DFT results

compound & symmetry & system & theory & remark & result & experiment \\
\hline
monoclinic C$_4$H$_3$N$_3$ & Pc & at 1.5 gigapascals & HSE06+D3(BJ) & - & calculated smallest direct gap 5.562 eV & - \\
rhombohedral MgPb$_4$S$_2$Se$_3$ & R3m & - & hybrid DFT (HSE06) & - & calculated smallest direct gap 1.851 eV & - \\
tetragonal GaAl$_4$N$_2$As$_3$ & I-4m2 & at 12 gigapascals & HISS & - & calculated smallest direct gap 0.443 eV & - \\
rhombohedral COS & R3m & (10-10) in-plane biaxial strain of -1% & DFT (LDA) & - & calculated smallest direct gap 4.429 eV & - \\
ZnO & - & [11-20]–[1-100] shear strain: +0.75% & DFT (LDA) & - & calculated smallest direct gap 0.777 eV & unstrained ZnO (wurtzite, P63mc): band gap 3.37 eV \\
SrZrSbAsO8 & Cm & - & DD-RSH-CAM & - & calculated smallest direct gap 6.913 eV & - \\
triclinic C$_7$H$_3$ClN$_2$O$_2$ & P-1 & +2.25% biaxial strain parallel to (001), zero out-of-plane strain & HSE06+D3 & - & calculated smallest direct gap 3.928 eV; hole mass (harmonic mean over directions) 3.483 m_e; energy relative to the unstrained cell 0.332 meV/atom; mean in-plane stress, positive in tension 0.399 GPa & - \\
tetragonal BaCdAsF & P4/nmm & uniaxial strain ∥ [001]: +1.5% & DD-RSH-CAM & - & calculated smallest direct gap 1.975 eV & - \\
tetragonal ordered Mg$_{0.2}$Hg$_{0.4}$Zn$_{0.4}$Se & I-4m2 & - & TPSSh & - & calculated smallest direct gap 1.167 eV & - \\
cubic Rb$_2$InBiCl$_6$ & Fm-3m & - & GW (G0W0@r2SCAN) & - & calculated smallest direct gap 2.424 eV; median energy of the optical transitions 6.384 eV & - \\
rhombohedral N & R-3c & - & GW (G0W0@HSE06) & doubtful: the pseudopotential, basis or grid may have caused an error & calculated smallest direct gap 14.16 eV & N2 (Pa-3): optical gap 8.5 eV (film, 6 K, VUV absorption) \\
tetragonal ordered Hg$_{0.2}$Zn$_{0.8}$S$_{0.2}$Se$_{0.8}$ & I-4m2 & - & evGW0@r2SCAN & - & calculated smallest direct gap 1.817 eV & - \\
tetragonal SrLaGaO$_4$ & I4mm & keeping the SrLaAlO$_4$ lattice & GW (G0W0@r2SCAN) & - & calculated smallest direct gap 5.214 eV & - \\
trigonal MgIn$_2$SnO$_6$ & P-3m1 & - & GW (G0W0@HSE06) & - & calculated smallest direct gap 2.154 eV; median energy of the optical transitions 9.813 eV & - \\
ScAl3N4 & R3m & -2.25% biaxial strain in the (11-20) plane, other dimensions held & DD-r2SCANH & - & calculated smallest direct gap 5.112 eV & - \\
beta-Zn$_2$V$_2$O$_7$ & C2/m & [010]–[100] shear strain: +5.4% & optB88-vdW & - & calculated smallest direct gap 2.614 eV & - \\